Simulation summary

As measured, CeSn3 (Pm-3m) has a Young's modulus of 69 GPa (nanoindentation) and a C11 of 81 GPa. We ran revPBE+D3 on CeSn3 (space group Pm-3m) and found that its polycrystalline shear modulus G is 40.6 GPa, its aggregate Young's modulus is 102 GPa, its aggregate Poisson's ratio is 0.253, its C11 is 108 GPa, its C12 is 49.2 GPa and its C13 is 49.2 GPa.
In the lab, EuS (Fm-3m) shows a C44 of 27.3 GPa (NaCl type, single crystal). We ran DFT-LDA on rock salt europium sulfide and found that its C33 is 186 GPa, its C44 is 31.8 GPa and its C66 is 31.8 GPa.
We ran DFT (r2SCAN) on Ni3TeO6 (space group R3) and found that its net magnetic moment μ is 0.20 μB/atom.
When TmTe (Fm-3m) is measured, the zone-centre LO phonon is 146 cm⁻¹ (IR reflectivity). We ran DFT-LDA on rock-salt TmTe (space group Fm-3m) (4f electrons in the valence) (remark: the same as its TO mode, since it is a metal in this method) and found that its LO phonon frequency at Γ is 139 cm-1.
When enargite-type copper thiophosphate is calculated with DFT (r2SCAN), the computed direct band gap is 1.45 eV.
We ran r²SCAN+D4 on NaCrSi2O6 (space group C2/c) and found that its C33 is 308 GPa, its C44 is 75.9 GPa and its C66 is 105 GPa.
In the lab, Ba5In4Te4S7 (Imm2) shows a band gap of 2.13 eV (optical absorption edge). When Ba5In4Te4S7 (space group Imm2) is calculated with HSEsol, the computed electronic band gap is 2.05 eV.
When EuCdGeS4 (space group Ama2) is calculated with DFT (PBE), the volume per atom is 24.4 Å^3/atom.
As measured, InPS4 (I-4) has a band gap of 3.44 eV. When InPS4 (space group I-4) (on the r2SCAN structure) is calculated with CAM-B3LYP, the computed electronic band gap is 6.28 eV.
In the lab, Zn2SiO4 (R-3) shows a = 13.971, c = 9.334 Å (willemite). When alpha-zinc silicate is calculated with LAK, the a-axis length is 14.028 Å and the lattice constant c is 9.370 Å.
In the lab, GaSb (F-43m) shows a Debye temperature of 265 K. We ran PBE0 on zinc-blende GaSb (space group F-43m) and found that its θ_Debye is 277 K.
Measurements on La2MgTiO6 (P21/c) find a volume of 12.10 Å³/atom (diffraction). We ran rVV10 on lanthanum magnesium titanate (space group P2_1/c) and found that its volume per atom is 12.6 Å^3/atom.
We ran SCAN on ThOSe (space group P4/nmm) and found that its ΔEf is -3.18 eV/atom.
In experiments on GdAlO3 (Pnma), the volume is 10.38 Å³/atom (295 K, diffraction). We ran BLYP on gadolinium aluminate perovskite and found that its volume per atom is 10.9 Å^3/atom.
When Ru2MnGe (space group Fm-3m) is calculated with vdW-DF2, the ΔEf is -0.11 eV/atom.
When Bi2ZnB2O7 (Pba2) is measured, the volume is 12.13 Å³/atom (293 K, diffraction). We ran r²SCAN+D4 on bismuth zinc oxyborate (space group Pba2) and found that its volume per atom is 12.1 Å^3/atom.
Measurements on Sr2TiO4 (I4/mmm) find a formation enthalpy of -2287.4 kJ/mol (298 K). We ran DFT-LDA on Ruddlesden-Popper Sr2TiO4 (space group I4/mmm) and found that its ΔEf is -3.44 eV/atom.
Experiment gives BaSO4 (Pnma) a bulk modulus of 52.4 GPa (barite, single crystal, 298 K, Reuss value from single-crystal elastic constants). When barite (barium sulfate) is calculated with optB86b-vdW, the bulk modulus is 59 GPa.
When LiH (Fm-3m) is measured, the highest zone-centre phonon is 590.4 cm⁻¹ (zone-centre TO phonon). When lithium hydride (space group Fm-3m) is calculated with DFT-LDA (remark: without LO-TO splitting), the top zone-centre optical mode is 648 cm-1.
Experiment gives AuSn4 (η, Aea2) a formation enthalpy of -38.7 kJ/mol (273 K). When η-AuSn4 (space group Ccce) is calculated with vdW-DF3-opt2, the ΔEf is -0.09 eV/atom.
In the lab, LiCoO2 (R-3m) shows a volume of 8.06 Å³/atom (diffraction). We ran PBE0 on layered LiCoO2 (space group R-3m) and found that its volume per atom is 7.9 Å^3/atom.
Measurements on Cr3C2 (Pnma) find a = 5.53 Å (oP20, on the paper's own axes). We ran revTPSS on orthorhombic chrome carbide and found that its a-axis length is 5.437 Å, its cell length b is 2.776 Å and its lattice constant c is 11.363 Å.
When NaAsS2 (P21/c) is measured, the band gap is 2.23 eV. When NaAsS2 (space group P2_1/c) (based on the r2SCAN crystal structure) is calculated with B3LYP (remark: it relaxed far from the starting structure), the computed direct band gap is 2.47 eV.
We ran BEEF-vdW on B2 ZrRu (space group Pm-3m) and found that its net magnetic moment μ is 0.00 μB/atom.